crystal & symmetry & case & theory & remark & result & experiment \\
\hline
Ru$_3$Ga$_2$B$_2$ & Cmmm & +3.6% [001] uniaxial strain, lateral dimensions fixed & DFT-HSE06 & - & near-Fermi-level density of states (DOS, window half-width ≈ 0.2 eV) 0.325 states/eV per atom; elastic strain energy 19.04 meV atom⁻¹; uniaxial normal stress (compression negative) 14.44 GPa & - \\
InGaB$_2$P$_4$ & P1 & - & WC & doubtful: the gap is so narrow that the bands may be crossed or inverted & computed energy band gap 0.1 eV & - \\
CaFeTeO$_6$ & P312 & spin spiral with a rotation angle of 120° & DFT-PBEsol & - & mean nearest-neighbor separation 1.939 Å & - \\
Sn4Pb2STe5 & P3m1 & -1.5% uniaxial strain along [11-20] & DFT-PBEsol & - & elastic strain energy 1.045 meV atom⁻¹; uniaxial normal stress (compression negative) -0.749 GPa & - \\
RbVN$_2$ & Fd$\bar{3}$m & - & DFT-r2SCAN & doubtful & direction-averaged hole mass m$_h$ (harmonic mean) 0.288 m_e & - \\
YB6 & Pm-3m & - & DFT-PBEsol & - & near-Fermi-level density of states (DOS, window half-width ≈ 0.2 eV) 0.121 states/eV per atom & - \\
Co$_2$NiAl & Fm$\bar{3}$m & - & PBEsol+SOC & - & magnetization M 0.6 μB per atom & - \\
CsVAs$_2$O$_7$ & C2 & - & PBEsol+SOC & - & magnetization M 0.2 μB per atom & - \\
Pt$_2$CoAl$_3$ & P4/mmm & at the lattice parameters of Rh$_2$CoAl$_3$ & DFT-PBEsol & - & near-Fermi-level density of states (DOS, window half-width ≈ 0.2 eV) 0.468 states/eV per atom; spin polarisation of the electronic states near the Fermi level -19.50 %; largest atomic spin magnetic moment 0.564 μ_B & - \\
MgNiC$_2$ & P4/nmm & - & DFT-r2SCAN & - & K$_0$ 152 GPa & - \\
C4H4I2ZnN2 & Imma & - & r2SCAN+D3(BJ) & - & direction-averaged hole mass m$_h$ (harmonic mean) 0.684 m_e & - \\
copper thiochromite & C2/m & - & PET-OMat-S (machine-learned potential) & not the ground state & atomic volume 16 Å3/atom & CuCr2S4 (Fd-3m): volume = 16.88 Å³/atom (diffraction) \\
WMoS$_4$ & P$\bar{6}$m2 & ordered, space group P$\bar{6}$m2, 50% unlike pairs & rev-vdW-DF2 & - & atomic volume 18 Å3/atom & - \\
ScHfSb & P4/nmm & - & rev-vdW-DF2 & - & near-Fermi-level density of states (DOS, window half-width ≈ 0.2 eV) 0.844 states/eV per atom & - \\
CsKAs3 & Fmmm & - & DFT-r2SCAN & - & formation energy -0.6 eV/atom & - \\
Ge$_5$Si$_8$C & R3m & ε$_{biax}$ = -2% in the (0001) plane & vdW-DF & - & atomic volume 21 Å3/atom & - \\
AuGa & P2$_1$/m & - & DFT (LDA) & - & near-Fermi-level density of states (DOS, window half-width ≈ 0.2 eV) 0.271 states/eV per atom & - \\
Lu2ScO2 & I4/mmm & on the lattice of Lu2BiO2 & WC & - & near-Fermi-level density of states (DOS, window half-width ≈ 0.2 eV) 1.132 states/eV per atom & - \\
Ta3NbW2Ag2 & Pmm2 & - & DFT-r2SCAN & - & formation energy 0.2 eV/atom & - \\
body-centered tetragonal niobium dioxide & I4$_1$/a & - & MACE-MPA-0 (machine-learned potential) & - & atomic volume 12 Å3/atom & volume = 11.69 Å³/atom (diffraction) \\
MnPb$_3$O$_8$ & R$\bar{3}$m & - & r2SCAN+rVV10 & - & formation energy -1.1 eV/atom & - \\
ZnGa$_2$GeN$_4$ & I$\bar{4}$2m & - & DFT-HSE06 & - & computed energy band gap 3.0 eV & ZnGa2GeN4 (alloy, P63mc): band gap = 3.02 eV \\
Pb$_3$ZrTiRuO$_9$ & Amm2 & ε$_{biax}$ = +2.4% in the (100) plane & DFT-HSE06 & - & magnetization M 0.1 μB per atom & - \\
pyrite-type tin dioxide & - & - & MACE-MPA-0 (machine-learned potential) & - & atomic volume 11 Å3/atom & SnO2 (P42/mnm): volume = 11.91 Å³/atom (diffraction) \\